compound; symmetry; case; method; result; experiment
Ti4ZnN2; Cmcm; neutral O in an interstitial position (O_i), 42-atom supercell, referenced to the pure elements; SevenNet-0 (machine-learned potential); formation energy -2.97 eV; -
Sc10As3Se3; P-62m; neutral Se vacancy (V_Se), 32 atoms/cell; MS-PBEl; density of states within about 0.4 eV of the Fermi level 0.785 states/eV per atom; -
MgB7; C2/m; -; GGA-PBEsol; "computed widest gap near the Fermi level 1.423 eV; computed gap between filled and empty levels 1.423 eV"; MgB7 (Imma): band gap = 1.9 eV (single crystal, UV-vis spectroscopy)
Rh7Pd; Fm-3m; Zn substituting for Pd (Zn_Pd), on 1 of 4 sublattice sites; GGA-PBEsol; density of states within about 0.4 eV of the Fermi level 1.433 states/eV per atom; -